Calculated properties

TiRu (R-3m, rhombohedral) by GGA-PBE -> calculated bandgap 0.0 eV; vs experiment: TiRu (B2, Pm-3m): band gap 0 eV (a metal, no gap)
FeTeS (Pmn21), (100) surface, 5.4 Å film by revTPSS (remark: doubtful) -> calculated bandgap 0.0 eV
MoSSe (P63mc, hexagonal) by HSE06@PBE -> calculated bandgap 1.1 eV; vs experiment: MoSSe (Janus 1H monolayer, P3m1): optical gap 1.75 eV (monolayer, 77 K, photoluminescence)
Al6AsP2Sb3 (P31m, trigonal) by r²SCAN -> calculated bandgap 0.8 eV
GeIn2Te4 (R-3m), sheet, 1 layer by LDA (VWN) -> calculated bandgap 0.0 eV
GeS2 (germanium disulphide) (Ibam, orthorhombic) by r2SCAN+D3(BJ) -> calculated bandgap 2.0 eV; vs experiment: GeS2 (phase not stated): band gap 3.4 eV
Ga2Al2Se5S (Cm) by GGA-PBE -> calculated bandgap 0.7 eV
AgCuAl3 (P3m1), (11-20) surface, 8.4 Å film by LDA -> calculated bandgap 0.0 eV
TiSiO4 (titanium orthosilicate) (Cmmm, orthorhombic), (100)-oriented surface, 15.6 Å thick film by HSE06 -> calculated bandgap 2.5 eV
CuSe2 (Pnnm), (100) surface, 12.4 Å film by GGA-PBEsol -> calculated bandgap 0.0 eV; vs experiment: bulk CuSe2 (Pa-3): band gap 0 eV (a metal, no gap)
SnSi3 (P3m1), (11-20) surface, 4.0 Å film, hydrogen-capped by r²SCAN -> calculated bandgap 3.0 eV
ordered Ga0.2Al0.8As (I-4, tetragonal), (100)-oriented surface, 13.5 Å thick film by r²SCAN -> calculated bandgap 0.7 eV
ZrTi2O (Cmmm), (100) surface, 11.7 Å film by r²SCAN -> calculated bandgap 0.0 eV
wurtzite MgTe (P63mc) by GGA-PBE -> calculated bandgap 2.4 eV; vs experiment: band gap 3.49 eV (β, wurtzite, direct)
InBP2 (R3m) by optB88-vdW (remark: doubtful: the gap is so narrow that the bands may be crossed or inverted) -> calculated bandgap 0.1 eV
zincblende Si0.5Ge0.5, (110)-oriented surface, film thickness: 13.9 Å, termination: H by GGA-PBE -> calculated bandgap 1.0 eV; vs experiment: Si0.5Ge0.5 (alloy, amorphous): optical gap 1.43 eV (film, hydrogenated a-Si,Ge:H, about 50 at.% Ge, magnetron sputtered, Tauc plot)
Ba2ZrSnO6 (Fm-3m, cubic) by HSE06 -> calculated bandgap 5.8 eV; vs experiment: BaZr0.5Sn0.5O3 (alloy, Pm-3m): band gap 4.2 eV (UV-vis diffuse reflectance at room temperature)
Sc2Hf2CuAg3 (I4mm) by GGA-PBEsol -> calculated bandgap 0.0 eV
NaTaO3 (sodium metatantalate) (R-3, rhombohedral) by HSE06 -> calculated bandgap 6.3 eV; vs experiment: NaTaO3 (perovskite): band gap 4.0 eV (approximate value)
4H-germanium, (0001)-oriented surface, film thickness: 13.3 Å, termination: H by r²SCAN -> calculated bandgap 0.4 eV
CdAl2SnSb4 (Cm, monoclinic), (010)-oriented surface, 9.0 Å thick film by vdW-DF -> calculated bandgap 0.4 eV
Co2CuAl, (001) thin film, film thickness ~8 Å, plane indexed on the ordered lattice by r²SCAN -> calculated bandgap 0.0 eV
HfSe2 (hafnium(IV) selenide) (P63/mmc, hexagonal), 2D sheet, layer number N = 1 by GGA-PBE -> calculated bandgap 0.9 eV; vs experiment: bulk HfSe2 (P-3m1): band gap 1.1 eV
monoclinic HfO2 (P21/c), (001) surface, 13.2 Å film by GGA-PBE -> calculated bandgap 3.8 eV; vs experiment: bulk HfO2 (monoclinic, P21/c): band gap 5.8 eV
antifluorite Li2Se (Fm-3m), (111) surface, 10.3 Å film by PBE0@PBE -> calculated bandgap 4.7 eV
OsRuAl4 (C2/m, monoclinic), (100)-oriented surface, 4.2 Å thick film by HSE06 -> calculated bandgap 0.0 eV
SrPtGe3 (I4mm), (100) surface, 6.7 Å film by LDA -> calculated bandgap 0.0 eV; vs experiment: bulk SrPtGe3 (BaNiSn3 type, I4mm): band gap 0 eV (a metal, no gap)
TaGeC2 (P63mc, hexagonal), (10-10)-oriented surface, 14.1 Å thick film by GGA-PBE -> calculated bandgap 0.0 eV
CoAuSe4 (P21/c, monoclinic), (010)-oriented surface, 12.0 Å thick film by GGA-PBE -> calculated bandgap 0.0 eV
SrZrO3 (strontium zirconium trioxide) (Imma, orthorhombic) by PBE0@PBE -> calculated bandgap 6.3 eV
ordered Mg0.25Zn0.75O (P3m1, trigonal), (11-20)-oriented surface, 4.9 Å thick film by PBE+D3 -> calculated bandgap 1.9 eV; vs experiment: Mg0.25Zn0.75O (alloy, wurtzite, P63mc): band gap 3.8 eV (film, 300 K, optical absorption)
Al6P3SbAs2 (Pm, monoclinic) by TPSS -> calculated bandgap 0.7 eV